DFT results

ferric chloride (Pm-3m), at p = 2 GPa by PBE => calculated band gap 0.7 eV
SrTi<sub>3</sub>O<sub>6</sub> (P4/mmm) by HSE06 => magnetic moment 0.2 μB/atom
gallium(II) sulfide, two-dimensional crystal by LDA => ionization potential 6.3 eV
ScTaCl8 (P2) by LDA => calculated band gap 1.8 eV
In<sub>3</sub>AlN<sub>4</sub> (Pm), -0.75% axial strain in the [010] direction by PET-MAD-S 1.6 (machine-learned potential) => energy relative to the unstrained cell 0.501 meV/atom, uniaxial stress, positive in tension -1.480 GPa
Sn3Ge3Si2 (P3m1), at 3 GPa by LDA => volume 24 Å³/atom
ZrPtS<sub>4</sub> (C2/m) by PBE+D3(BJ) => lattice constant a 12.57 Å, lattice constant b 3.589 Å, lattice constant c 5.853 Å, density 5.714 g/cm³, mean distance to the nearest neighbour 2.448 Å, β of the conventional cell 114.2 °
NiSi<sub>3</sub>P<sub>4</sub> (I-42m), biaxially strained by -0.75% in the (110) plane by SevenNet-l3i5+D3(BJ) (machine-learned potential) => volume 17 Å³/atom [measured: unstrained NiSi3P4 (I-42m): volume = 17.22 Å³/atom (diffraction)]
HgZnS<sub>2</sub> (P3m1), -1.5% axial strain in the [11-20] direction by SevenNet-l3i5 (machine-learned potential) => volume 23 Å³/atom
titanium dioxide(B), [010] axis strained by +3.6%, remaining dimensions unchanged by PBEsol (remark: doubtful) => electron effective mass 2.48 m_e [measured: unstrained TiO2 (anatase, I41/amd): electron mass = 1 m_e (smallest effective mass, slightly oxygen-deficient)]
CdZnHg<sub>2</sub>Te<sub>4</sub> (P-42m), +1% axial strain in the [001] direction by Stillinger-Weber (force field) => volume 32 Å³/atom
triniobium octabromide, two-dimensional crystal by LDA => work function 4.5 eV
MnBi<sub>2</sub>S<sub>4</sub>, two-dimensional crystal, biaxially strained in plane by +1% by AM05 => largest spin moment on one atom 4.478 μB
AgBiAsI (R3m), on the lattice of AgBiPI by PBE+D3(BJ) => lowest optical phonon at the zone centre (negative if imaginary) 64.93 cm⁻¹
InAlSb2 (P3m1) by LDA => formation energy -0.1 eV/atom
W2MoSi6 (C222) by r2SCAN => bulk modulus 232 GPa
ZrNbN<sub>2</sub> (P-6m2) by SevenNet-l3i5 (machine-learned potential) => volume 12 Å³/atom
SrAl2SnO6 (I-42m) by AM05 => calculated smallest direct gap 0.933 eV
InAlPSb (R3m), +2.4% biaxial strain in the (0001) plane, other dimensions held by PET-OMat-S (machine-learned potential) => energy relative to the unstrained cell 10.15 meV/atom, mean in-plane stress, positive in tension 2.330 GPa
PdNi (P4/nmm) by PBEsol => density of states within about 0.2 eV of the Fermi level 1.476 states/eV per atom, mean Fermi velocity 2.532 10⁵ m/s, spin polarisation near the Fermi level -68.34 %, largest spin moment on one atom 0.837 μB
HMnO<sub>2</sub> (P2<sub>1</sub>/c), +1.5% axial strain in the [100] direction by LDA => volume 7 Å³/atom [measured: unstrained HMnO2 (Pnma): volume = 8.72 Å³/atom (diffraction)]
In4PAs2Sb (Cm) by PBE+D3(BJ) => volume 30 Å³/atom
monoclinic LaScTa2O8 (Cm) by MACE-MPA-0 (machine-learned potential) => volume 14 Å³/atom
potassium tetrafluoropalladate(II) (I4/mmm) by PBEsol => density of states within about 0.2 eV of the Fermi level 0.241 states/eV per atom